Calculated properties

rhombohedral Sb, under an applied pressure of 1 GPa; LDA (remark: doubtful); density of states within about 0.2 eV of the Fermi level: 0.103 states/eV per atom
hcp Li [P6_3/mmc]; PBE; density of states within about 0.4 eV of the Fermi level: 0.482 states/eV per atom
BeZnS2 [P-4m2], -2.4% uniaxial strain along [100]; r2SCAN; mean electron mass: 0.40 electron masses
rock-salt SrS; PBE+D3(BJ); volume: 27 Å³ per atom [lab value: volume = 27.26 Å³/atom (diffraction)]
CdZn3O4 [P-43m]; HSE06@PBE; theoretical smallest direct gap: 1.947 eV [lab value: CdZn3O4 (alloy, P63mc): band gap = 2.46 eV (film, near-band-edge luminescence)]
HfTi2N3 [I4/mmm]; PET-OMAD-S (machine-learned potential); elastic constant C44: 113.4 GPa; Poisson's ratio (Hill average): 0.244; longitudinal speed of sound in a polycrystal: 7.242 km/s; transverse speed of sound in a polycrystal: 4.216 km/s; elastic Debye temperature: 643.8 K
TiWRuAl [F-43m]; r2SCAN; lowest optical phonon at the zone centre (negative if imaginary): 134.0 cm⁻¹
hcp Lu, +2% uniaxial strain parallel to [0001]; PBEsol; density of states within about 0.2 eV of the Fermi level: 1.679 states/eV per atom; mean Fermi velocity: 3.135 10⁵ m/s; Drude plasma energy (mean over directions): 4.278 eV; Drude plasma energy (in the basal plane): 3.632 eV; Drude plasma energy (along c): 5.340 eV; resistivity times mean free path, ρλ (mean over directions): 9.425 10⁻¹⁶ Ω m²